First-principles data

Sb2 Sn1 Te4 (R-3m, rhombohedral) by rev-vdW-DF2 → lattice parameter a 4.368 Å, c 41.43 Å [measured: a = 4.296, c = 41.542 Å (powder X-ray diffraction at room temperature)]